DFT results

Crystal & Symmetry & Case & Theory & Remark & Result & measured \\
\hline
ordered Hf$_{0.5}$Zr$_{0.5}$O$_2$ & I$\bar{4}$m2 & yttrium replacing zirconium, 20% Y doping & LDA & - & net spin moment of the cell 0.999 μB; largest spin moment on one atom 0.107 μB & - \\
Zr$_2$CN & R$\bar{3}$m & (10$\bar{1}$0)-oriented surface, 5.6 Å thick film & r2SCAN & doubtful: it includes the strain energy of another functional's geometry & surface energy 3.38 J/m² & - \\
NaCoO2 & Pmmn & (010) surface, 8.6 Å film & PBEsol & - & surface energy 0.02 J/m² & - \\
Sr4Pt3AuAs4 & P63/mmc & - & PBE & doubtful & density of states within about 0.4 eV of the Fermi level 0.424 states/eV per atom; energy of mixing from SrPtAs and SrAuAs in the P63/mmc structure 2.283 meV/atom & - \\
ordered NbWS$_{0.5}$Se$_{3.5}$ & Pm & arsenic replacing selenium (site 7 of 7), on 1 of 14 sublattice sites & SevenNet-0 (machine-learned potential) & doubtful: it includes the strain energy of another functional's geometry & substitution energy 0.95 eV & - \\
hexagonal argentous oxide & - & - & r2SCAN & - & volume 14.2 Å³ per atom & Ag2O (Pn-3m): volume = 17.50 Å³/atom (diffraction) \\
CuAl2-type Zr$_2$Ni & - & platinum replacing nickel, 25% Pt doping & PBE & - & density of states within about 0.4 eV of the Fermi level 1.195 states/eV per atom & - \\
tin platinum sulfide (SnPtS$_4$) & C2/m & - & vdW-DF & - & lowest optical phonon at the zone centre (negative if imaginary) 94.96 cm⁻¹ & - \\